Compound & Symmetry & Functional & Atomic volume [Å3/atom] & experiment \\
\hline
Re₂KCs₃N₆ & #12 & r2SCAN meta-GGA & 22.9 & - \\
TiPd₂O₆ & #12 & r2SCAN meta-GGA & 11.0 & - \\
Ir₂Ba₂LiKO₉ & #194 & HSE06 hybrid DFT & 13.8 & - \\
LaSr₇Si₁₆ & #65 & r²SCAN+rVV10 & 22.5 & - \\
rock-salt CaSe & #225 & r²SCAN+rVV10 & 25.8 & - \\
GaBe₈Co & #160 & r2SCAN meta-GGA & 8.6 & - \\
Zr₂N₂S & #164 & r²SCAN+rVV10 & 14.5 & volume = 14.43 Å³/atom (diffraction) \\
Cu₅Cs₃O₄ & #4 & r²SCAN+U & 23.0 & Cu5Cs3O4 (P21/c): volume = 23.04 Å³/atom (diffraction) \\
Mo₂NaO₄ & #2 & HSE06 hybrid DFT & 12.2 & - \\
WIrO₆ & #148 & r²SCAN+U & 12.9 & - \\
WO₃ & #168 & r2SCAN meta-GGA & 14.3 & WO3 (P21/c): volume = 13.24 Å³/atom (diffraction) \\
AlBe₄AsSe₄ & #160 & r2SCAN meta-GGA & 18.5 & - \\